First-principles data

We ran DFT-PBEsol on elpasolite Cs2NaInF6 and found that its computed smallest direct gap is 5.600 eV.
When Ga7BP8 (Pm) (on the lattice of Ga7BAs8) is calculated with HSE06@PBE, the computed smallest direct gap is 1.531 eV.
When SrPbSn2O6 (Pmm2, #25) is calculated with DFT-PBEsol, the computed smallest direct gap is 2.130 eV.
We ran HSE06@PBE on Zn2SeTe (P3m1, #156) (pressurized to 4 GPa) and found that its computed smallest direct gap is 1.503 eV. Measurements on ZnSe0.5Te0.5 (alloy, F-43m) at ambient pressure find a band gap of 2.3 eV.
We ran AM05 on B3 titanium carbide and found that its computed smallest direct gap is 0.359 eV.
We ran DFT-HSE06 on palladium sulfide (P42/mmc, #131) and found that its computed smallest direct gap is 1.042 eV. In experiments on PdS (P42/m), the band gap is 1.6 eV (approximate, n-type).
When cubic CsPbCl3 (Pm-3m) (+1.6% biaxial strain in the (111) plane) is calculated with GW (G0W0@PBE), the computed smallest direct gap is 3.147 eV.
We ran HSE06@PBE on InAl3O6 (Cm) (+2.4% biaxial strain in the (010) plane) and found that its computed smallest direct gap is 4.890 eV.
We ran GLLB-SC on 10H-SiC (P3m1) (-1% uniaxial strain along [1-100]) and found that its computed smallest direct gap is 4.365 eV. Measurements on unstrained SiC (3C, F-43m) find a smallest direct gap of 6.0 eV (298 K).
When Ba2TiSnO6 (P4/mmm, #123) (-0.8% equibiaxial strain in (100)) is calculated with DFT-HSE06, the computed smallest direct gap is 3.483 eV.
When Cd3SeTe2 (P3m1, #156) (pressurized to 4.5 GPa) is calculated with HSE06@PBE, the computed smallest direct gap is 1.192 eV.
We ran HSE06@PBE on zinc telluride (F-43m, #216) (+1% equibiaxial strain in (001)) and found that its computed smallest direct gap is 2.129 eV. As measured, unstrained ZnTe (F-43m) has a band gap of 2.26 eV (298 K).
When Sr2FeH6 (Fm-3m, #225) is calculated with DFT-PBEsol, the computed smallest direct gap is 1.214 eV.
We ran HSE06+D3(BJ)-ATM on cubic strontium chloride (-1% equibiaxial strain in (001)) and found that its computed smallest direct gap is 6.762 eV. In experiments on unstrained SrCl2 (Fm-3m), the band gap is 7.5 eV (Cl K and L2).
When corundum-type Mg4Ta2O9 is calculated with DFT-PBE, the computed smallest direct gap is 4.309 eV.
We ran DFT-PBE on LiMg6InO8 (P4/mmm, #123) and found that its computed smallest direct gap is 2.651 eV.